DFT results

IrNiSi (F-43m), in the unit cell of CoNiSi by DFT-LDA -> total magnetic moment per atom 0.00 μB per atom
PdFePtNi (Pmmm) by r²SCAN+rVV10 -> total magnetic moment per atom 1.26 μB per atom
FeNiB2 (Amm2), applied [001]–[010] shear of +0.75% by DFT (PBEsol) -> total magnetic moment per atom 0.23 μB per atom
In2CrO5 (Cmcm) by PBE+U -> total magnetic moment per atom 0.25 μB per atom
Ni2FeCo (Pmm2) by DFT (PBE) -> total magnetic moment per atom 1.37 μB per atom
B2 HfCo (Pm-3m), pressurized to 4 GPa by DFT (PBEsol) (remark: not the ground state; doubtful) -> total magnetic moment per atom 0.31 μB per atom
1T-FeCl2 (P-3m1), -3% biaxial strain in the (0001) plane by rev-vdW-DF2 -> total magnetic moment per atom 1.33 μB per atom [measured: unstrained FeCl2 (R-3m): saturation moment per atom 1.467 μB (single crystal, in a saturating field, 4.2 K, saturation magnetisation above the metamagnetic transition)]
GdTiGe (I4/mmm), (001) plane strained biaxially by -3% by DFT (PBEsol) -> total magnetic moment per atom 2.75 μB per atom [measured: unstrained GdTiGe (I4/mmm): saturation moment per atom 2.333 μB (polycrystal, 10 K, saturation magnetisation)]
ReAg2Cl6 (R-3), -2.4% biaxial strain in (0001), no Poisson relaxation by HSE06@PBE -> total magnetic moment per atom 0.33 μB per atom
Bi2RuFeO6 (R3), (0001) plane strained biaxially by +1.6% by DFT (PBE) -> total magnetic moment per atom 0.38 μB per atom
Re2S3Te (P3m1), in the unit cell of W2S3Te by DFT (PBE) -> total magnetic moment per atom 0.07 μB per atom
Mn6Ag3O13 (C2/m) by PBE+U -> total magnetic moment per atom 0.86 μB per atom
NiTe (P63/mmc), on the lattice of TiTe by AM05 -> total magnetic moment per atom 0.00 μB per atom
Ni3Ag (Fm-3m) by DFT (PBEsol) -> total magnetic moment per atom 0.40 μB per atom
Ir5Co3Al8 (Pmmm) by DFT (PBE) -> total magnetic moment per atom 0.07 μB per atom
CoCuAl2 (P4/mmm), -0.75% uniaxial strain parallel to [100] by DFT (PBE) -> total magnetic moment per atom 0.12 μB per atom
Sr2GaMnO5F (Pmmm), applied [100]–[001] shear of +4.5% by PW91+U (remark: not the ground state) -> total magnetic moment per atom 0.31 μB per atom
rhombohedral BiFeO3 (R3c) by RPBE (remark: not the ground state) -> total magnetic moment per atom 0.79 μB per atom [measured: BiFeO3 (perovskite): saturation moment per atom 0.01 μB (in a saturating field, 5 K, weak ferromagnetism of canted antiferromagnet, epitaxial film, SQUID magnetometry)]
PtCo2Ni (P3m1), -2.4% uniaxial strain parallel to [1-100] by PW91 -> total magnetic moment per atom 1.13 μB per atom
CdMnTe2 (Cm), +3% uniaxial strain parallel to [100] by DFT (PBEsol) -> total magnetic moment per atom 0.00 μB per atom
ZrCoH3 (Cmcm), ferromagnetically ordered by DFT (PBE) -> total magnetic moment per atom 0.12 μB per atom
PtMnSb (I-4m2) by AM05 (remark: not the ground state) -> total magnetic moment per atom 0.00 μB per atom [measured: PtMnSb (C1b, F-43m): saturation moment per atom 1.32 μB]
V3Sb2Se3 (P-62m) by DFT-LDA -> total magnetic moment per atom 0.45 μB per atom
Ta2Cr3NbC6 (Pmmm), +1.5% uniaxial strain parallel to [010] by DFT-LDA -> total magnetic moment per atom 0.39 μB per atom
FeSnAs2O8 (C2/m) by PBE+U -> total magnetic moment per atom 0.33 μB per atom
LuFe6Ge3Si3 (P-6m2), +1.6% uniaxial strain parallel to [0001] by vdW-DF-C09 -> total magnetic moment per atom 0.57 μB per atom
half-Heusler MnCoTe by DFT-LDA -> total magnetic moment per atom 1.33 μB per atom
Cr3Se4, sheet, -1% uniaxial strain along a shortest lattice vector by PW91 -> total magnetic moment per atom 1.43 μB per atom
CsKV2F8 (P4/nmm) by r2SCAN meta-GGA -> total magnetic moment per atom 0.00 μB per atom
NdAuCd (P63/mmc) by r²SCAN+D3(BJ) (remark: doubtful: the run may have ended in a false, metastable or unconverged electronic or spin state) -> total magnetic moment per atom 1.12 μB per atom
MnSe (P63/mmc) by WC -> total magnetic moment per atom 0.00 μB per atom
Mn (I4/mmm) by WC -> total magnetic moment per atom 0.00 μB per atom